Simulation summary

r2SCAN+D3(BJ)-ATM predicts that CaS3 (space group Aea2) (-0.75% biaxial strain in the (001) plane) (remark: without LO-TO splitting) has a top optical phonon of 497 cm⁻¹.

mBEEF gives RbScC₂S₂O₄ (space group P1̄, no. 2) (remark: doubtful: it includes the strain energy of another functional's geometry) an energy of mixing from RbScC2O6 and RbScC2S6 in the R-3 structure of 22.04 meV/atom.

rVV10 predicts that Hf₂Sn₃S₁₀ (space group P3̄m1, no. 164) has a volume of 23.3 Å³ per atom.

PBEsol predicts that K2CdSiTe4 (space group I-42m) has a volume of 31.9 Å³ per atom.

HSE06 gives Rh₃CuIn₄ (space group P4/mmm, no. 123) a calculated band gap of 0.00 eV.

r2SCAN predicts that Cd₄MgTe₅ (space group I4̄m2, no. 119) has a lowest optical phonon at the zone centre (negative if imaginary) of 29.90 cm⁻¹, a mean electronic relative permittivity of 6.878 and a long-wavelength refractive index (mean over directions) of 2.623.

r2SCAN gives Y₂Rh₃Cu (space group R3̄m, no. 166) a resistivity at 300 K of 29.1 μΩ cm.

PET-OMAD-S (machine-learned potential) gives ZrZnIn (space group P6₃/mmc, no. 194) a lowest optical phonon at the zone centre (negative if imaginary) of 61.07 cm⁻¹.

PBEsol predicts that CaHg (space group Cmcm) has a density of states within about 0.2 eV of the Fermi level of 0.862 states/eV per atom and a mean Fermi velocity of 3.971 10⁵ m/s.

HISS predicts that CsRb₃K₂As₂ (space group P3m1, no. 156) (at p = 3 GPa) has a calculated smallest direct gap of 1.246 eV.

OFR2 predicts that SrNi₃ (space group R3̄m, no. 166) has a calculated band gap of 0.00 eV.

PBEsol predicts that AgInTe₂ (space group R3m, no. 160) (remark: without LO-TO splitting) has a top optical phonon of 179 cm⁻¹. Experiment gives AgInTe2 (I-42d) a highest zone-centre phonon of 168 cm⁻¹ (far-infrared reflectivity).

HSE06 predicts that Nb₅In (space group P4/mmm, no. 123) has a lowest optical phonon at the zone centre (negative if imaginary) of 88.44 cm⁻¹.

LDA predicts that TiOs₂Ge (space group Fm3̄m, no. 225) has a volume of 13.6 Å³ per atom.

rVV10 predicts that ZrPt₂Se₅Te (space group Cm, no. 8) has a calculated smallest direct gap of 0.295 eV.

HSE06 gives SiPt (space group Pm3̄m, no. 221) a calculated band gap of 0.00 eV. In experiments on SiPt (B31, Pnma), the band gap is 0 eV (a metal, no gap).

PBEsol+U predicts that HfV₂WO₁₀ (space group P4, no. 75) (remark: doubtful) has a mean electron mass of 1.09 electron masses.

HSE06 gives KLiMgSe₂ (space group I4̄m2, no. 119) a calculated smallest direct gap of 3.631 eV.

MS2 predicts that RuCu4Al3 (space group P3m1) has a density of states within about 0.2 eV of the Fermi level of 0.450 states/eV per atom.

r2SCAN0 gives perovskite BiInO₃ (space group Pna2₁, no. 33) (+1% (010) biaxial strain) a calculated smallest direct gap of 5.418 eV.

MACE-MPA-0 (machine-learned potential) predicts that Nb₂MoAu₂ (space group I4/mmm, no. 139) has a bulk modulus of 158 GPa.

HSE06 predicts that KRbAuBr₃Cl (space group Pm, no. 6) has a bulk modulus of 11 GPa.

r2SCAN gives K₂TlAsBr₆ (space group R3, no. 146) a density of 3.827 g/cm³, a mean distance to the nearest neighbour of 2.848 Å, a lattice constant a of 7.933 Å, a lattice constant c of 19.99 Å and a mean distance from the Br site to its first shell of neighbours of 2.670 Å.

r2SCAN predicts that MoCuAl (space group P4/nmm, no. 129) has a density of states within about 0.2 eV of the Fermi level of 0.372 states/eV per atom, a Drude plasma energy (mean over directions) of 3.780 eV, a Drude plasma energy (in the basal plane) of 4.366 eV, a Drude plasma energy (along c) of 2.177 eV, a resistivity times mean free path, ρλ (mean over directions) of 16.76 10⁻¹⁶ Ω m² and a resistivity times mean free path, ρλ (in the basal plane) of 12.67 10⁻¹⁶ Ω m².